When zirconium(IV) molybdate (ZrMo2O8) (Pmn21, #31) (uniaxially strained by -2% along [001]) is calculated with PBEsol (remark: doubtful: the cell isn't fully relaxed), the atomic volume is 17.9 A^3/atom. In the lab, unstrained ZrMo2O8 (Pmn21) shows a volume of 17.87 Å³/atom (diffraction).